Task: estimate the r2SCAN result for CrS [#194] (remark: not the ground state).
Answer: transverse speed of sound in a polycrystal 2.408 km/s and elastic Debye temperature 316.1 K

Task: estimate the HSE06 result for TiSe [#62] (-3.6% biaxial strain in the (001) plane).
Answer: density of states within about 0.2 eV of the Fermi level 0.260 states/eV per atom

Task: estimate the r²SCAN+D3(BJ) result for C14H14I2N2OZn [P-1] (remark: doubtful).
Answer: mean electron mass 6.30 m_e

In the lab, unstrained MoTe2 (P63/mmc) shows a smallest direct gap of 1.03 eV (room-temperature photoluminescence).
Task: estimate the HSE06 result for 2H-MoTe2 (+3% shear strain between [11-20] and [0001]).
Answer: calculated smallest direct gap 1.443 eV

Q: What does r2SCAN give for CoRhAl [P3m1]?
A: The net moment is 0.8 μB/atom.

Measurements on unstrained SnO (P4/nmm) find a smallest direct gap of 2.27 eV.
Task: estimate the HSEsol result for SnO [#31] (+5.4% shear strain between [001] and [010]).
Answer: calculated smallest direct gap 2.683 eV

Q: What does r2SCAN give for Ca2TaO4 [#139]?
A: The volume is 13 Å³/atom.

Task: estimate the vdW-DF2 result for Ti2V2SSe7 [#156] (remark: doubtful: it includes the strain energy of another functional's geometry).
Answer: energy of formation -0.8 eV/atom